| compound | space group | system | method | remark | result | expt. |
|---|---|---|---|---|---|---|
| BaAl4 | No. 139 | P = 2 GPa | WC | - | density of states N(E) averaged over approximately EF ± 0.2 eV 0.268 states/eV per atom | - |
| LiGaF4 | No. 166 | - | DFT (PBE) | - | average volume per atom 10.5 Å³ per atom | - |
| SnSiO4 | No. 44 | - | rigid-ion Morse (force field) | - | Hill-averaged shear modulus GH 16.58 GPa; modulus of elasticity (Hill average) 46.66 GPa; Poisson's ratio (Voigt–Reuss–Hill average) 0.407; vL (polycrystal) 6.510 km s⁻¹; S-wave velocity of the polycrystalline material 2.573 km s⁻¹; Debye temperature ΘD from the average sound velocity 303.9 K | - |
| TaRuCN | No. 160 | - | SevenNet-l3i5 (machine-learned potential) | without LO-TO splitting | highest Γ-point phonon frequency 672 cm^-1 | - |
| alpha-V2O5 | Pmmn | at 0.5 GPa | DFT-LDA | doubtful: it relaxed to a cell whose proportions differ from the given one's by over 8% | average volume per atom 11.5 Å³ per atom | V2O5 (Pmmn) at ambient pressure: volume = 12.80 Å³/atom (292 K, diffraction) |
| GdAu4B | No. 191 | - | PBE+U | - | maximum local spin moment 7.010 Bohr magnetons | - |
| Ba2LaNbO6 | No. 12 | (010) plane strained biaxially by +1.5% | AM05 | - | theoretical Eg^dir 3.099 eV | - |
| orthorhombic InS | No. 58 | -2.25% biaxial strain in (001), no Poisson relaxation | DFT (PBEsol) | - | strain energy 8.480 meV/atom; mean in-plane normal stress in the tension-positive convention -2.814 GPa | - |
| Si5C3Ge2 | No. 160 | - | PW91 | - | density of states N(E) averaged over approximately EF ± 0.2 eV 0.229 states/eV per atom | - |
| TiO2-II | Pbcn | - | GFN1-xTB (tight binding) | without LO-TO splitting | highest Γ-point phonon frequency 706 cm^-1 | TiO2 (rutile, P42/mnm): highest zone-centre phonon = 826 cm⁻¹ (Raman) |
| Ta2S5 | No. 65 | P = 1.5 GPa | AM05 | - | density of states N(E) averaged over approximately EF ± 0.2 eV 0.538 states/eV per atom | - |
| Ge3N4 | No. 227 | lattice fixed to that of Si3N4 | DFT (PBE) | - | εs 12.1 | Ge3N4 (phase not stated): static permittivity = 6.5 (film) |
| β-Si3N4 | - | initial symmetry P63/m | HSE06 hybrid DFT | - | theoretical Eg^dir 5.928 eV | Si3N4 (Fd-3m): band gap = 5.05 eV |
| TaNb3N4 | No. 187 | +1.5% biaxial strain in (10-10), no Poisson relaxation | DFT-LDA | - | density of states N(E) averaged over approximately EF ± 0.2 eV 0.199 states/eV per atom; strain energy 12.14 meV/atom; mean in-plane normal stress in the tension-positive convention 12.12 GPa | - |
| ZrSSe | No. 156 | - | PBE+D3(BJ) | doubtful | C11 124.0 GPa | - |
| HgIn2S4 | No. 111 | - | DFT (PBEsol) | doubtful: it includes the strain energy of another functional's geometry | formation energy per atom -0.48 eV/atom | - |
| LaLuAl2O6 | No. 146 | - | LAK | - | CBM effective mass 4.65 m0 | - |
| Mg3Sb2 | No. 164 | (10-10) plane strained biaxially by -2% | DFT (PBEsol) | without LO-TO splitting | highest Γ-point phonon frequency 250 cm^-1 | - |
| Hf2NbSiO8 | No. 115 | P = 1.5 GPa | r2SCAN meta-GGA | doubtful | density of states N(E) averaged over approximately EF ± 0.4 eV 0.222 states/eV per atom | - |
| InGa3TeSe3 | No. 156 | +1.5% biaxial strain in (0001), no Poisson relaxation | PBE0 | - | theoretical Eg^dir 1.545 eV | - |
| Mg2TiGeO6 | No. 146 | (0001) plane strained biaxially by -2% | DFT-LDA | - | strain energy 11.35 meV/atom; mean in-plane normal stress in the tension-positive convention -9.179 GPa | - |
| CaCu2Bi2 | No. 164 | - | DFT-LDA | - | density of states N(E) averaged over approximately EF ± 0.2 eV 0.367 states/eV per atom | - |
| Li2TaNbO6 | No. 225 | P = 7.5 GPa | DFT (PBEsol) | doubtful | directionally averaged hole effective mass (harmonic mean) 1.585 m0 | - |
| Ga2AlAs2Sb | No. 44 | -0.75% [100] uniaxial strain | r2SCAN meta-GGA | - | theoretical band gap 0.83 eV | - |